First-principles data

Crystal  Symmetry  System  Theory  Remark  Result  expt.
Cd3Zn2Se3S2  Cm  -  PBEsol  -  directionally averaged hole effective mass (harmonic mean) 0.245 m₀  -
silver(II) fluoride (AgF2)  I4/mcm  (101) surface plane, d_slab = 3.7 Å  MS0  doubtful: it includes the strain energy of another functional's geometry  surface energy σ 0.27 J/m2  -
InGa3P3As  Amm2  neutral As vacancy, 32-atom cell  HSE06  doubtful: the k-mesh, or the interpolation on it, may be too coarse  computed largest spacing between adjacent energy levels near the Fermi level 0.799 eV; computed electronic gap between occupied and empty levels 0.000 eV; total spin magnetic moment of the cell 0.500 μB; highest spin moment of any atom 0.081 μB  -
β-MoB2  R-3m  Fe substituting for Mo, 1 in 8  PBEsol  -  substitution energy E_sub 1.45 eV  -
Sc3TaPt12  P4/mmm  point defect O_{i}[0], 32-atom cell, μi = μi(pure element)  r2SCAN+D3(BJ)  -  E_form 1.08 eV  -
Ba5SSe4  Immm  point defect P_{Se} (site 2 of 2), substitution level 1/20  r2SCAN  -  substitution energy E_sub 3.31 eV  -
Mg2ZrRh  C2/m  -  SCAN+rVV10  -  N(E) within ~0.4 eV of EF 0.516 states/eV per atom  -
L12 Fe3Pt  Pm-3m  -  r2SCAN+rVV10  -  N(E) within ~0.4 eV of EF 0.843 states/eV per atom; spin polarization near the Fermi level -75.07 %; highest spin moment of any atom 3.079 μB  ordered moment = 2.7 μB (for Fe)